Calculated properties

[PBE] monoclinic TiZr2Pb3O9 in Cm, +2.25% [001] uniaxial strain: average volume per atom = 14.4 Å³ per atom
[PBEsol] monoclinic NbTiGeSi3 in C2: average volume per atom = 14.5 Å³ per atom
[PBE] orthorhombic perovskite TiMgO3 in Pnma: average volume per atom = 10.1 Å³ per atom [lab value: TiMgO3 (R-3): volume = 10.25 Å³/atom (diffraction)]
[PBE] CdGePBi in R3m: average volume per atom = 26.4 Å³ per atom